Compound, Symmetry, Case, Method, Remark, Result, observed
Cd5Be2S6Se, "R3m, no. 160", -, r2SCAN, -, theoretical smallest direct gap 1.806 eV, -
C14H9I, "Pnma, no. 62", under an applied pressure of 6 GPa, HSE06+D3(BJ), doubtful: the cell isn't fully relaxed, theoretical smallest direct gap 3.043 eV; hole mass (harmonic mean over directions) 1.500 m_e, -
Ca4Bi3SbO14, C2/m, -, PBEsol, -, theoretical smallest direct gap 0.808 eV, -
C2H8IN, "C2/m, no. 12", -, DD-r²SCANH, -, theoretical smallest direct gap 7.307 eV, -
LiAgC2, P-6m2, -, PBEsol+D3(BJ), -, theoretical smallest direct gap 1.818 eV, -
SrWF6, C2/m, -, r2SCAN, doubtful: it relaxed to a cell whose proportions differ from the given one's by over 8%, theoretical smallest direct gap 0.319 eV, -
AlGeTe3, "P-31m, no. 162", -, evGW0@r²SCAN, -, theoretical smallest direct gap 1.835 eV, -
stannite-type CZSiS, -, -, PBEsol, doubtful: it relaxed to a cell whose proportions differ from the given one's by over 8%, theoretical smallest direct gap 1.226 eV, "Cu2ZnSiS4 (wurtz-stannite, Pmn21): smallest direct gap 3.48 eV (single crystal, E parallel to c, extrapolated to 0 K, piezoreflectance)"
ordered K2Na0.5Li0.5BP2, "Cm, no. 8", under an applied pressure of 3 GPa, PBEsol, -, theoretical smallest direct gap 1.955 eV, -
Cu2SiS2Te, "Imm2, no. 44", with the lattice vectors of Cu2GeS2Te, evGW@r²SCAN, -, theoretical smallest direct gap 1.509 eV, -
C8H9N3O2Se2, "P-1, no. 2", with the lattice vectors of C8H9N3O2S2, LDA, -, theoretical smallest direct gap 2.206 eV, -
ScSbSeTe2, R3m, -, HSE06+D3(BJ), -, theoretical smallest direct gap 0.892 eV, -
Mg3V2S8, "R-3m, no. 166", -, HSE06, -, theoretical smallest direct gap 1.593 eV, -
coronene (C24H12), "P21/c, no. 14", under an applied pressure of 1 GPa, HSE06+D3(BJ), -, theoretical smallest direct gap 3.100 eV, "C24H12 (P21/c): optical gap 2.8 eV (film, 100 nm, electron energy-loss spectroscopy)"
BeCd5Te6, "P3m1, no. 156", +1.2% isotropic strain within the (11-20) plane, HSE06, -, theoretical smallest direct gap 1.548 eV, -
In2Al2Ga2Te5Se, "Cm, no. 8", +1.5% axial strain in the [010] direction, rev-vdW-DF2, -, theoretical smallest direct gap 0.606 eV, -
β-manganese(IV) oxide, "P42/mnm, no. 136", -, HISS, -, theoretical smallest direct gap 2.534 eV; largest spin moment on one atom 2.570 μB, "band gap 0.25 eV (pyrolusite), ordered moment 2.34 μB (rutile, for Mn, neutron scattering)"
ordered PbZnSe1.75Te0.25, "P3m1, no. 156", with the lattice vectors of Cd4Zn4Se7Te, HSE06, -, theoretical smallest direct gap 0.979 eV, -
Sn3Cd3SSe5, "P3m1, no. 156", -, HSE12s, -, theoretical smallest direct gap 1.199 eV, -
NaAuTe, "P63/mmc, no. 194", -, HSE06, -, theoretical smallest direct gap 0.170 eV, -
SrZrSbPO8, "Cm, no. 8", -, r2SCAN, -, theoretical smallest direct gap 3.608 eV, -
Sr2Bi2O7, "Imma, no. 74", -, r2SCAN, doubtful, theoretical smallest direct gap 0.977 eV, -
WO3, Pbcn, "-3% biaxial strain in the (001) plane, other dimensions held", HSEsol, -, theoretical smallest direct gap 2.995 eV; hole mass (harmonic mean over directions) 1.656 m_e, "unstrained WO3 (P21/c): smallest direct gap 3.5 eV (direct optical gap, photoelectrochemical)"
C4H2N4S4, "C2/c, no. 15", under an applied pressure of 3 GPa, DD-RSH-CAM, -, theoretical smallest direct gap 5.444 eV, -